Computed values

Ni2NbGe2 [I4/mmm] by hybrid DFT (HSE06) => computed band gap 0.00 eV
Nb4Pd3 [P6/mmm] by DFT (r2SCAN) => E_f -0.21 eV atom⁻¹
V2GeO6 [C2/m], moments aligned ferromagnetically by DFT (PBEsol) (remark: doubtful: the average over energy may be far from the value at the Fermi level itself, and can even change the other way) => D(E) averaged from about 0.4 eV below to about 0.4 eV above EF 0.540 states/eV per atom
MnCu4S5 [I-4], (001) in-plane biaxial strain of -1% by PBEsol+DMFT => largest local d moment surviving at long times in the paramagnet 1.450 μ_B, largest instantaneous d-shell magnetic moment 2.404 μ_B, quasiparticle mass renormalisation 2.693
Re3Si [Fm-3m], cell parameters taken from Ti3Si by hybrid DFT (HSE06) (remark: doubtful) => mean Fermi velocity ⟨vF⟩ 3.932 10⁵ m/s
Ti2FeIr2CoAl2 [P-4m2] by DFT (PBEsol) => E_f -0.82 eV atom⁻¹
CoNiGeSi [Pm], (001) in-plane biaxial strain of -0.5% by DFT (r2SCAN) => longest Si bond length in the first coordination shell 2.363 Å, (001) out-of-plane strain 0.484 %
Hf6PbAs2 [P3], cell parameters taken from Hf6GeAs2 by DFT (r2SCAN) => D(E) averaged from about 0.4 eV below to about 0.4 eV above EF 0.413 states/eV per atom
AgAlO2 [Pna21] by DFT (r2SCAN) => longest Al bond length in the first coordination shell 1.763 Å
GeTe [P63/mmc] by PET-MAD-S 1.6 (machine-learned potential) => mean atomic volume 27.0 Å^3/atom; vs experiment: GeTe (Fm-3m): volume = 27.16 Å³/atom (diffraction)
C8H4N2S2 [P21/c] by rVV10 => mean atomic volume 11.5 Å^3/atom; vs experiment: volume = 11.69 Å³/atom (153 K, diffraction)
Y2PdPb [P21/m] by DFT (PBEsol) => D(E) averaged from about 0.2 eV below to about 0.2 eV above EF 0.400 states/eV per atom
ordered Ti3Al0.5Ga0.5N [Amm2] by DFT (r2SCAN) => D_calc 4.987 g/cm^3, avg. NN distance rNN 2.207 Å, unit-cell parameter a 8.339 Å, unit-cell parameter b 3.082 Å, unit-cell edge length c 10.67 Å, average distance from the Ti site to its 2 nearest neighbors 2.088 Å
SnHgS2 [P3m1] by DFT (r2SCAN) => electron band mass 0.55 m_e
ZnGaAlSe4 [I-4] by DFT (PBEsol) => computed band gap 1.88 eV
Al4AsSb3 [R3m] by DFT (PBEsol) => mean atomic volume 27.7 Å^3/atom
Ir3Pd5 [Cmmm] by TPSS => D(E) averaged from about 0.2 eV below to about 0.2 eV above EF 1.304 states/eV per atom
CoPdN3 [R3c], cell parameters taken from CoPdO3 by DFT (PBEsol) => D(E) averaged from about 0.2 eV below to about 0.2 eV above EF 0.540 states/eV per atom
Nb3Al2Mo4 [P-3m1] by DFT (r2SCAN) => mean atomic volume 16.4 Å^3/atom
ScPt5P [P4/mmm] by HISS => D(E) averaged from about 0.2 eV below to about 0.2 eV above EF 0.120 states/eV per atom
Sc4As3S [Cmmm] by BEEF-vdW => mean atomic volume 20.1 Å^3/atom
Zr4Co [Ibam] by EAM (force field) => bulk modulus B 111 GPa
Mo2CrN [P63/mmc] by vdW-DF-cx => D(E) averaged from about 0.2 eV below to about 0.2 eV above EF 1.083 states/eV per atom, electron spin polarization in an energy window around EF -13.18 %, highest spin magnetic moment among all atomic sites 0.924 μ_B
Cr2MoVN4 [P-6m2], P-6m2 configuration, 9% heteroatomic pairs by PET-OMat-S (machine-learned potential) => bulk modulus B 319 GPa